Computed values

DFT (PBE) gives Hf3Sb (P63/mmc) (remark: without LO-TO splitting) a maximum zone-center phonon frequency (no LO-TO splitting) of 151 1/cm.

DFT (PBE) gives WGeSi (I4mm) (remark: without LO-TO splitting) a maximum zone-center phonon frequency (no LO-TO splitting) of 357 1/cm.

PET-OMat-S (machine-learned potential) gives CoPt2Ni2 (Imm2) (remark: without LO-TO splitting) a maximum zone-center phonon frequency (no LO-TO splitting) of 248 1/cm.

DFT (PBE) gives SrZrAg2Ga2 (Imm2) (remark: without LO-TO splitting) a maximum zone-center phonon frequency (no LO-TO splitting) of 190 1/cm.

PET-OMat-S (machine-learned potential) gives CrMnAlSb (P21) (remark: without LO-TO splitting) a maximum zone-center phonon frequency (no LO-TO splitting) of 342 1/cm.

DFT (PBEsol) gives TiAuCu2 (P4/mmm) (remark: without LO-TO splitting) a maximum zone-center phonon frequency (no LO-TO splitting) of 232 1/cm.

PET-OMat-S+D3(BJ) (machine-learned potential) predicts that Rb2ClI (P4/mmm) (remark: without LO-TO splitting) has a maximum zone-center phonon frequency (no LO-TO splitting) of 114 1/cm.

DFT (PBE) predicts that lithium indium ditelluride (P3m1) (remark: without LO-TO splitting) has a maximum zone-center phonon frequency (no LO-TO splitting) of 336 1/cm.

DFT (PBEsol) gives HfTiCSi (Pmn21) (remark: without LO-TO splitting) a maximum zone-center phonon frequency (no LO-TO splitting) of 582 1/cm.

SevenNet-l3i5 (machine-learned potential) predicts that CdHgSTe (P3m1) (remark: without LO-TO splitting) has a maximum zone-center phonon frequency (no LO-TO splitting) of 239 1/cm.

SevenNet-l3i5 (machine-learned potential) gives LaTiGe2 (Cmcm) (remark: without LO-TO splitting) a maximum zone-center phonon frequency (no LO-TO splitting) of 225 1/cm.

SevenNet-0+D3(BJ) (machine-learned potential) predicts that Hf3S5Se (Cm) (remark: without LO-TO splitting) has a maximum zone-center phonon frequency (no LO-TO splitting) of 333 1/cm.

DFT (PBEsol) gives AISe (P4/nmm) (remark: without LO-TO splitting) a maximum zone-center phonon frequency (no LO-TO splitting) of 183 1/cm. Experiment gives AgInSe2 (I-42d) a highest zone-centre phonon of 219 cm⁻¹ (single crystal, polarised far-infrared reflectivity at room temperature).

SevenNet-l3i5 (machine-learned potential) gives MgCdZn2Te4 (Cm) (remark: without LO-TO splitting) a maximum zone-center phonon frequency (no LO-TO splitting) of 240 1/cm.

MACE-MPA-0+D3(BJ) (machine-learned potential) gives InGaSSe (P63mc) (remark: without LO-TO splitting) a maximum zone-center phonon frequency (no LO-TO splitting) of 300 1/cm.

SevenNet-0 (machine-learned potential) gives MoGeSi (I4mm) (remark: without LO-TO splitting) a maximum zone-center phonon frequency (no LO-TO splitting) of 295 1/cm.

Stillinger-Weber (force field) predicts that CdHgSeTe (P3m1) (remark: without LO-TO splitting) has a maximum zone-center phonon frequency (no LO-TO splitting) of 223 1/cm.

PET-MAD-S 1.6 (machine-learned potential) predicts that Zn5Se2Te3 (R3m) (remark: without LO-TO splitting) has a maximum zone-center phonon frequency (no LO-TO splitting) of 226 1/cm.

PET-OMat-S+D3(BJ) (machine-learned potential) predicts that LuY2Ni3Sb3 (P3m1) (remark: without LO-TO splitting) has a maximum zone-center phonon frequency (no LO-TO splitting) of 223 1/cm.

DFT (PBEsol) predicts that Sr2HfSnO6 (I4/m) (remark: without LO-TO splitting) has a maximum zone-center phonon frequency (no LO-TO splitting) of 794 1/cm.

MEAM (force field) predicts that MnFeNi (P3m1) (remark: without LO-TO splitting) has a maximum zone-center phonon frequency (no LO-TO splitting) of 232 1/cm.

MACE-MPA-0 (machine-learned potential) gives Y2ScNbO7 (Cm) (remark: without LO-TO splitting) a maximum zone-center phonon frequency (no LO-TO splitting) of 823 1/cm.

SevenNet-l3i5 (machine-learned potential) gives SnGe2N4 (P21/m) (remark: without LO-TO splitting) a maximum zone-center phonon frequency (no LO-TO splitting) of 838 1/cm.

EAM (force field) gives FeNi2 (Pmmm) (remark: without LO-TO splitting) a maximum zone-center phonon frequency (no LO-TO splitting) of 457 1/cm.

DFT (PBEsol) gives In2AlPSb2 (Cm) (remark: without LO-TO splitting) a maximum zone-center phonon frequency (no LO-TO splitting) of 406 1/cm.

MACE-MPA-0 (machine-learned potential) gives Ta2NbN3 (Imm2) (remark: without LO-TO splitting) a maximum zone-center phonon frequency (no LO-TO splitting) of 550 1/cm.

rev-vdW-DF2 gives ScSbSe2Te (R3m) (remark: without LO-TO splitting) a maximum zone-center phonon frequency (no LO-TO splitting) of 247 1/cm.

EAM (force field) predicts that Pt2AuAg (C2/m) (remark: without LO-TO splitting) has a maximum zone-center phonon frequency (no LO-TO splitting) of 189 1/cm.

DFT (PBEsol) predicts that In2Al3P5 (Imm2) (remark: without LO-TO splitting) has a maximum zone-center phonon frequency (no LO-TO splitting) of 437 1/cm.

PET-MAD-S 1.6 (machine-learned potential) predicts that TiVGeSi3 (C2) (remark: without LO-TO splitting) has a maximum zone-center phonon frequency (no LO-TO splitting) of 436 1/cm.

MACE-MPA-0 (machine-learned potential) gives Hf5ZrN6 (C2/m) (remark: without LO-TO splitting) a maximum zone-center phonon frequency (no LO-TO splitting) of 487 1/cm.

DFT (PBE) predicts that BaAu2PbO4 (C2/m) (remark: without LO-TO splitting) has a maximum zone-center phonon frequency (no LO-TO splitting) of 546 1/cm.